Computed values

When PrNi [Cmcm] is calculated with LAK, the energy of formation is -0.14 eV/atom. Experimentally, it has a formation enthalpy of -56.2 kJ/mol (298 K, high temperature calorimetry).

When Pb2VO2(SeO3)2Cl [P21] is calculated with BEEF-vdW, the energy of formation is -1.36 eV/atom.

When Ni3Ti-type Pd₃Ti is calculated with RPBE, the energy of formation is -0.63 eV/atom. As measured, it has a formation enthalpy of -260 kJ/mol, or -0.6737 eV/atom (powder, direct synthesis calorimetry).

We ran optB86b-vdW on zircon-type terbium vanadate and found that its energy of formation is -3.21 eV/atom.

We ran r²SCAN+D4 on Fe₄PrP₁₂ [Im3̄, cubic] and found that its energy of formation is -0.58 eV/atom.

When O'3-sodium nickelate [C2/m, monoclinic] is calculated with r²SCAN+D4, the energy of formation is -1.43 eV/atom.

We ran r²SCAN+rVV10 on Mn₂Ta [P6₃/mmc, hexagonal] and found that its energy of formation is -0.12 eV/atom. In the lab, Mn2Ta (P63/mmc) shows a formation enthalpy of -43 kJ/mol (give or take 0.026, by direct synthesis calorimetry).

We ran HSE06+D3 on Co3O4 [Fd-3m] (remark: D3 may have made this false) and found that its energy of formation is -1.47 eV/atom. In experiments on it, the formation enthalpy is -1.26 eV/atom (298 K).

When Pb₃Sc₅ [P6₃/mcm, hexagonal] is calculated with PET-OMATPES (a learned potential that was trained on r²SCAN), at its own relaxed structure and not DFT's, the energy of formation is -0.60 eV/atom. In experiments on it, the formation enthalpy is -490 kJ/mol, or -0.635 eV per atom (give or take 0.03, by direct synthesis calorimetry).

We ran rVV10 on α-thorium dicarbide [C2/c, monoclinic] and found that its energy of formation is -0.30 eV/atom. In experiments on it, the formation enthalpy is -117.2 kJ/mol (monoclinic, 298 K).

When calcite-type gallium borate [R3̄c, rhombohedral] is calculated with r²SCAN+rVV10, the energy of formation is -2.40 eV/atom.

When cubic SrF2 [Fm-3m] is calculated with r²SCANh, the energy of formation is -4.27 eV/atom. Experiment gives it a formation enthalpy of -1216.3 kJ/mol (298 K).

When Sr₂Si₅N₈ [Pmn2₁, orthorhombic] is calculated with PBE, the energy of formation is -1.16 eV/atom.

We ran revPBE+D3 on chalcopyrite lithium gallium telluride and found that its energy of formation is -0.56 eV/atom.

When CrB-type scandium monosilicide is calculated with rVV10, the energy of formation is -0.75 eV/atom.

We ran HSE06 on Na2Zn3(SeO3)4 [C2/c] and found that its energy of formation is -1.22 eV/atom.

When NaScSe₂O₆ [Pnma, orthorhombic] is calculated with SCAN, the energy of formation is -1.91 eV/atom.

When TlSe-type thallium indium diselenide is calculated with r²SCAN+D3, the energy of formation is -0.67 eV/atom.

We ran r²SCANh on lead monoxide (PbO) [P4/nmm, tetragonal] and found that its energy of formation is -1.22 eV/atom. Experiment gives it a formation enthalpy of -218.99 kJ/mol (red, 298 K).

We ran HSEsol on W5Si3-type pentavanadium trisilicide and found that its energy of formation is -0.71 eV/atom. In experiments on it, the formation enthalpy is -110.5 kcal/mol (298 K).

When CrOCl [Pmmn] is calculated with revPBE (remark: it relaxed far from the starting structure), the energy of formation is -1.51 eV/atom. In the lab, it shows a formation enthalpy of -566.47 kJ/mol (298 K).

We ran HSEsol on caesium chromate (Cs₂CrO₄) [Pnma, orthorhombic] and found that its energy of formation is -1.93 eV/atom. As measured, it has a formation enthalpy of -341.57 kcal/mol (298 K).

When barium magnesium niobate (Ba₃MgNb₂O₉) [P3̄m1, trigonal] is calculated with HSE06+D3, the energy of formation is -3.13 eV/atom.

We ran BEEF-vdW on kagome Sn₂Fe₃ and found that its energy of formation is 0.03 eV/atom.